First-principles data

Hf3CN [No. 155] | DFT-PBEsol | theoretical energy gap: 0.0 eV
GaSe (gallium selenide), two-dimensional crystal, bilayer, 180° twist, Se above a hollow site | DFT (LDA) | theoretical energy gap: 1.3 eV
ordered Mo0.5W0.5STe [No. 156], (1+1) SL | GW (G0W0@PBE) | theoretical energy gap: 0.7 eV
NaNbO3 [Amm2] | DFT-r2SCAN | theoretical energy gap: 2.6 eV [lab value: NaNbO3 (Pbcm): band gap 3.4 eV (photoconductivity)]
Mg3In3Ge2 [Pm] | DFT-PBEsol | theoretical energy gap: 0.0 eV
ZrGeSi [No. 43] | DFT-PBE | theoretical energy gap: 0.0 eV
PtTeSe [No. 156] | DFT-PBEsol | theoretical energy gap: 0.0 eV
cubic barium stannate [No. 221] | DFT-PBE | theoretical energy gap: 0.0 eV [lab value: band gap 3.17 eV (cubic perovskite, single crystal, 5 K, optical absorption)]
TaSe2 (tantalum diselenide), two-dimensional crystal, bilayer, 180° twist, Se on top of Ta | DFT (LDA) | theoretical energy gap: 0.0 eV
BiSbSTe2, two-dimensional crystal | r²SCAN+rVV10 | theoretical energy gap: 1.4 eV
CuAu-ordered In0.5Ga0.5P [No. 115] | GW (G0W0@PBE) | theoretical energy gap: 1.6 eV [lab value: In0.5Ga0.5P (alloy): band gap 1.99 eV (13 K, direct)]
SnSe2 (tin diselenide), two-dimensional crystal | PBE+D3 | theoretical energy gap: 0.8 eV
WSeTe, two-dimensional crystal, parallel bilayer, Te-on-Se stacking | HSE06@PBE | theoretical energy gap: 1.3 eV
MoSe2 (molybdenum diselenide), two-dimensional crystal, 2L, parallel orientation, Se eclipsing Se | DFT-r2SCAN | theoretical energy gap: 1.5 eV
BaSrZrSnO6 [No. 99], (1+1) SL | HSE06@PBE | theoretical energy gap: 4.2 eV
ordered Mg2Si0.5Ge0.5 [No. 129], (2+2) SL | DFT-r2SCAN | theoretical energy gap: 0.4 eV
GeSb2Se4, two-dimensional crystal, parallel-stacked bilayer with Se directly above non-interfacial Se | DFT-PBE | theoretical energy gap: 0.0 eV
WS2 (tungsten disulfide), two-dimensional crystal | optB88-vdW | theoretical energy gap: 1.8 eV
ordered Sn0.5Ge0.5Se0.5Te0.5 [No. 26] | HSE06@PBE | theoretical energy gap: 1.0 eV
GaTe, sheet, two layers, turned 180°, Te over a hollow | HSE06@PBE | theoretical energy gap: 1.4 eV
MoSSe, sheet, two layers, parallel, S over Mo | rev-vdW-DF2 | theoretical energy gap: 0.9 eV
ordered Rb2K0.5Na0.5AuO [No. 123], (2+2) SL | HSE06@PBE | theoretical energy gap: 1.7 eV
ordered In0.5Ga0.5S, two-dimensional crystal, parallel bilayer, S-on-Ga stacking | DFT-HSE06 | theoretical energy gap: 2.4 eV
GeBi2Te4, two-dimensional crystal, parallel-stacked bilayer with Te directly above non-interfacial Te | DFT (LDA) | theoretical energy gap: 0.6 eV
Ga3As2Bi [No. 119] | DFT-PBEsol | theoretical energy gap: 0.0 eV
Ni2GeSi [P21] | DFT-PBEsol | theoretical energy gap: 0.0 eV
ordered Zn0.5Cd0.5CO3 [No. 155], (2+2) SL | PBE+D3(BJ) | theoretical energy gap: 3.3 eV
CdHgSeTe [Pmm2] | DFT-PBE | theoretical energy gap: 0.0 eV
NaLiBi2Te4 [I-4m2], 1 + 1 superlattice | WC | theoretical energy gap: 0.4 eV
Zr2TaTiSi4 [No. 6], (2+2) SL | DFT-r2SCAN | theoretical energy gap: 0.0 eV
Rb2Li2SeS [P4mm], 1 + 1 superlattice | GW (G0W0@PBE) | theoretical energy gap: 4.1 eV
BaSrHfZrO6 [P4/mmm], 2 + 2 superlattice | DFT-r2SCAN | theoretical energy gap: 3.9 eV